Calculated properties

| compound | space group | theory | remark | volume [Å³/atom] | measured |
|---|---|---|---|---|---|
| ordered Zn₀.₂Cd₀.₈Se | I4̄ | PBEsol | - | 26.8 | - |
| intermetallic Zr₂RhHg | P4/mmm | r2SCAN | doubtful: it relaxed to a cell whose proportions differ from the given one's by over 8% | 19.6 | - |
| C16 Zr₂Ni | - | r2SCAN | - | 18.3 | volume 18.47 Å³/atom (diffraction) |
| InGaB₂Sb₄ | Amm2 | PET-MAD-S 1.6 (machine-learned potential) | - | 24.4 | - |